Formula  Space group  System  Method  Remark  Calculated smallest valence-to-conduction band gap at the same k-point [eV]  observed
Al3GaN4  P-43m  -  HSE  -  4.679  Al0.75Ga0.25N (alloy, wurtzite, P63mc): band gap 5.25 eV (film, 300 K, deep-UV photoluminescence)
ZrSiC2  P3m1  -  GW (G0W0 from PBE)  -  1.370  -
NaLaPI  P4/mmm  -  PBE+D3  doubtful: the gap is so narrow that the bands may be crossed or inverted  0.036  -
Si4GeSn3  Cm  -  HSE  -  0.618  -
Ga2AlIn3N6  P31m  -  B3LYP  -  2.134  -
Al5InGa2Sb2As6  Pm  +2% uniaxial strain along [010]  HSEsol  -  1.390  -
Al5ScN6  R3  -  GW (G0W0 from PBE)  -  5.211  -
PbSiC2  P3m1  biaxial ε∥ = -2%, (0001) plane  HSE06@PBE  -  1.219  -
marcasite-type RuTe2  Pnnm  -  SCAN  -  1.179  -
InScO3  R32  biaxial ε∥ = +1%, (0001) plane  GGA-PBE  -  2.607  -
GaS  P6_3mc  -  LDA  -  1.569  GaS (P63/mmc): smallest direct gap 2.83 eV (single crystal, 298 K, peak position, possibly excitonic, reflection peak)
Bi5SbSe2Te7  P3m1  biaxial ε∥ = +0.5%, (0001) plane  r²SCAN+D3(BJ)  -  0.210  -
Cd4SSe2Te  Cm  uniaxial strain ∥ [010]: -1%  AM05  -  0.443  -
Sr3SiS  P3m1  at 4 GPa  PBE+D3(BJ)  -  0.495  -
CdZnO2  P3m1  -  HSE06+D3(BJ)  -  1.465  -
Ba4AlGa3Si4H4  P3m1  on the lattice of Sr4AlGa3Si4H4  GGA-PBEsol  -  0.906  -